tetragonal LaTa2Ge2 (space group I4/mmm) / DFT (r2SCAN) / unit-cell parameter a: 4.115 angstrom / unit-cell parameter c: 12.22 angstrom / crystal density: 10.37 g cm⁻³ / average nearest-neighbor distance ⟨dNN⟩: 2.771 angstrom
tetragonal W8Pt (space group I4/mmm), 16 GPa / DFT (r2SCAN) / unit-cell parameter a: 9.294 angstrom / unit-cell parameter c: 3.179 angstrom / crystal density: 20.15 g cm⁻³ / average nearest-neighbor distance ⟨dNN⟩: 2.678 angstrom / minimum first-shell distance around W: 2.646 angstrom / distance from tungsten to the furthest atom in its first coordination sphere: 3.179 angstrom
monoclinic Si5C2Sn3 (space group Cm), 5 GPa / DFT (r2SCAN) / unit-cell parameter a: 13.38 angstrom / b-axis length: 3.251 angstrom / unit-cell parameter c: 9.833 angstrom / crystal density: 4.850 g cm⁻³ / average nearest-neighbor distance ⟨dNN⟩: 2.125 angstrom / minimum first-shell distance around Si: 1.810 angstrom
Ta5Nb3Mn4In4 (space group I4mm), at 2.5 GPa / DFT (r2SCAN) / unit-cell parameter a: 5.878 angstrom / unit-cell parameter c: 15.49 angstrom / crystal density: 11.56 g cm⁻³ / average nearest-neighbor distance ⟨dNN⟩: 2.681 angstrom / minimum first-shell distance around Nb: 2.607 angstrom / distance from niobium to the furthest atom in its first coordination sphere: 3.133 angstrom
trigonal TiPt4S4Se6 (space group P3m1) / r²SCAN+D3(BJ) / unit-cell parameter a: 3.626 angstrom / unit-cell parameter c: 26.93 angstrom / crystal density: 7.747 g cm⁻³ / average nearest-neighbor distance ⟨dNN⟩: 2.464 angstrom
trigonal Ga3B3As4Bi2 (space group P3m1) / DFT (r2SCAN) / unit-cell parameter a: 3.870 angstrom / unit-cell parameter c: 19.07 angstrom / crystal density: 6.441 g cm⁻³ / average nearest-neighbor distance ⟨dNN⟩: 2.273 angstrom / minimum first-shell distance around Ga: 2.403 angstrom
MoReSe4, sheet / DFT (r2SCAN) / unit-cell parameter a: 3.262 angstrom / b-axis length: 5.798 angstrom / average nearest-neighbor distance ⟨dNN⟩: 2.510 angstrom / distance between the outermost atomic planes: 3.506 angstrom
monoclinic V4Pd5Pt3 (space group C2), (001) plane strained biaxially by +3% / DFT (r2SCAN) / unit-cell parameter a: 9.288 angstrom / b-axis length: 8.578 angstrom / unit-cell parameter c: 4.545 angstrom / crystal density: 12.50 g cm⁻³ / average nearest-neighbor distance ⟨dNN⟩: 2.639 angstrom / minimum first-shell distance around V: 2.626 angstrom
tetragonal Ba2InBi5 (space group I4mm), -3.6% strain applied along the [110] axis / DFT (PBEsol) / unit-cell parameter a: 7.013 angstrom / unit-cell parameter c: 10.47 angstrom / crystal density: 9.261 g cm⁻³ / average nearest-neighbor distance ⟨dNN⟩: 3.366 angstrom / minimum first-shell distance around Ba: 3.507 angstrom / distance from barium to the furthest atom in its first coordination sphere: 3.667 angstrom
NaBaHgBi (space group F-43m), +1.5% biaxial strain in the (111) plane / hybrid DFT (HSE06) / unit-cell parameter a: 8.201 angstrom / crystal density: 6.866 g cm⁻³ / average nearest-neighbor distance ⟨dNN⟩: 3.459 angstrom / minimum first-shell distance around Ba: 3.527 angstrom / distance from barium to the furthest atom in its first coordination sphere: 3.560 angstrom / lattice strain perpendicular to the (111) planes: -1.268 %
Ni6Pd2Sn3Sb (space group Pmm2) / DFT (PBEsol) / unit-cell parameter a: 4.300 angstrom / b-axis length: 5.055 angstrom / unit-cell parameter c: 8.739 angstrom / crystal density: 9.117 g cm⁻³ / average nearest-neighbor distance ⟨dNN⟩: 2.539 angstrom
beta-Li3TaO4 / DFT (r2SCAN) / unit-cell parameter a: 8.481 angstrom / b-axis length: 8.486 angstrom / unit-cell parameter c: 9.278 angstrom / crystal density: 5.938 g cm⁻³ / average nearest-neighbor distance ⟨dNN⟩: 1.978 angstrom / conventional-cell β: 117.1 deg [measured: a = 8.508, b = 8.516, c = 9.338 Å (diffraction, on the paper's own axes)]